How well do first-principles methods describe In2S3 (I41/amd)?

Lattice constant c
- calculated, LDA: 32.21 Å
- calculated, r2SCAN: 32.64 Å
- lab: 32.36 Å (293 K, diffraction)
- lab: 32.33 Å (β, tetragonal)